At the GW (G₀W₀@r2SCAN) level, NaBH4 (P42/nmc) shows a calculated VBM–CBM gap of 9.4 eV.

According to HSE, a (100)-oriented surface of IrPt (P4/nmm) (film 5.5 angstroms in thickness) has a calculated VBM–CBM gap of 0.0 eV.

According to GGA-PBEsol, a (110)-oriented surface of Mg₂CdN₂ (I4/mmm) (film 8.8 angstroms in thickness) has a calculated VBM–CBM gap of 0.4 eV.

At the HSE03 level, a (10-10)-oriented surface of MgRh₃In₂ (P-3m1) (film 11.6 angstroms in thickness) shows a calculated VBM–CBM gap of 0.0 eV.

At the r²SCAN level, the (11-20) surface of B2PSb (R3m) (8.6 Å film) shows a calculated VBM–CBM gap of 0.4 eV.

At the HSE level, a (110)-oriented surface of RuPt₈ (I4/mmm) (film 11.7 angstroms in thickness) shows a calculated VBM–CBM gap of 0.0 eV.

At the r²SCAN level, a (110)-oriented surface of HgZn₂S₃ (Cmc2₁) (film 7.6 angstroms in thickness) shows a calculated VBM–CBM gap of 2.2 eV.

At the HSE level, LaInPo₂ (Amm2) shows a calculated VBM–CBM gap of 0.4 eV.

According to HSE, BaPdO₃ (P6₃mc) has a calculated VBM–CBM gap of 3.5 eV.

At the HSE level, a (11-20)-oriented surface of YScCS (P6₃mc) (film 7.1 angstroms in thickness) shows a calculated VBM–CBM gap of 1.7 eV.

At the GGA-PBEsol level, a (110)-oriented surface of VMo₄Ir₅ (P4/mmm) (film 7.7 angstroms in thickness) shows a calculated VBM–CBM gap of 0.0 eV.

According to HSE, a (100)-oriented surface of Ca₂CuO₃ (Immm) (film 6.5 angstroms in thickness) has a calculated VBM–CBM gap of 0.0 eV. Experiment gives bulk Ca2CuO3 (Immm) a band gap of 1.7 eV (electron spectroscopy).